DFT results

Formula & Space group & Case & Theory & Remark & Result & measured \\
\hline
CdTiWO$_6$ & P-31c, No. 163 & - & PBEsol & - & computed band gap 2.66 eV & - \\
Al$_4$GaN$_5$ & I-4, No. 82 & - & PET-MAD-S 1.6 (machine-learned potential) & - & elastic constant C44 185.2 GPa; Poisson's ratio (Hill average) 0.231; Vickers hardness (empirical estimate) 19.26 GPa; longitudinal speed of sound in a polycrystal 9.701 km/s; transverse speed of sound in a polycrystal 5.741 km/s; elastic Debye temperature 861.1 K & - \\
Ti$_4$C$_2$AsSe & P-6m2, No. 187 & - & r²SCAN & - & lattice constant a 3.238 Å; lattice constant c 11.76 Å; density 5.748 g/cm³; mean distance to the nearest neighbour 2.284 Å & - \\
HgAg$_4$As$_2$ & R-3m, No. 166 & - & MS-PBEl & doubtful: it includes the strain energy of another functional's geometry & formation energy 0.15 eV per atom & - \\
Co$_6$LiZnGa$_4$ & I4/mmm, No. 139 & +1% biaxial strain in the (100) plane & LDA & - & density of states within about 0.4 eV of the Fermi level 0.947 states/eV per atom & - \\
Ni$_3$Co$_2$ & Cmmm, No. 65 & on the lattice of Rh3Co2 & HSE06 & doubtful: the cell isn't fully relaxed & computed band gap 0.00 eV & - \\
Ge$_4$SSe$_6$Te & P3m1, No. 156 & on the lattice of Pt4SSe6Te & HSE06+D3(BJ) & doubtful: it relaxed to a cell whose proportions differ from the given one's by over 8% & computed band gap 0.00 eV & - \\
Ni3Al & Cmmm & - & PBEsol+SOC & - & density of states within about 0.2 eV of the Fermi level 0.900 states/eV per atom & - \\
post-perovskite MgGeO3 & Cmcm & - & HSE06 & - & computed smallest direct gap 4.835 eV & MgGeO3 (Pbca): optical gap 5.68 eV (polycrystal, 295 K, diffuse reflectance) \\
thallium & Im-3m, No. 229 & - & PBEsol & - & lattice constant a 3.848 Å; density 11.91 g/cm³; mean distance to the nearest neighbour 3.333 Å & a = 3.879 Å (β, cI2, above 230 °C), density 11.75 g/cm³ (β, bcc, high-temperature phase, actual measurement temperature unclear) \\
ZnBi$_2$Se$_4$ & R3m, No. 160 & - & vdW-DF3-opt2 & doubtful: it includes the strain energy of another functional's geometry & formation energy -0.28 eV per atom & - \\
chalcopyrite copper gallium diselenide & - & - & WC & doubtful: the gap is so narrow that the bands may be crossed or inverted & computed smallest direct gap 0.022 eV & band gap 1.68 eV (chalcopyrite) \\